| compound | symmetry | case | theory | calculated minimum vertical band gap [eV] | experiment |
|---|---|---|---|---|---|
| half-Heusler HfNiSn | F-43m | ε_biax = +3.6% in the (001) plane, all other strains zero | DFT (PBEsol) | 0.978 | - |
| TiGe | P6_3mc | at the lattice parameters of SnGe | DFT (PBE) | 0.579 | - |
| TiSiC2 | R3m | -0.75% biaxial strain in the (0001) plane | GW (G0W0@PBE) | 1.925 | - |
| NaCl-type BaS | - | (001) biaxial strain, ε = -1% | DFT (r2SCAN) | 2.638 | unstrained BaS (NaCl type, Fm-3m): smallest direct gap 3.94 eV (single crystal, 2 K, direct gap at X point) |
| MgZnO2 | P-6m2 | (0001) biaxial strain, ε = -3% | optB88-vdW | 2.151 | MgZnO2 (alloy, P63mc): band gap 4.5 eV (film) |
| zinc-blende AlP | F-43m | +0.75% shear strain between [001] and [110] | DFT (PBEsol) | 3.090 | unstrained AlP (F-43m): smallest direct gap 3.62 eV |
| ScGaN2 | P3m1 | at the lattice parameters of ScInN2 | rev-vdW-DF2 | 1.242 | - |
| baddeleyite-type HfO2 | - | - | DFT (PBE) | 4.188 | smallest direct gap 5.61 eV (monoclinic, powder, 300 K, diffuse reflectance) |